ZnSnSb2 (I-42d), (110) surface, 6.8 Å film by PBE -> calculated band gap 0.00 eV; vs measured: bulk ZnSnSb2 (I-42d): band gap = 0.4 eV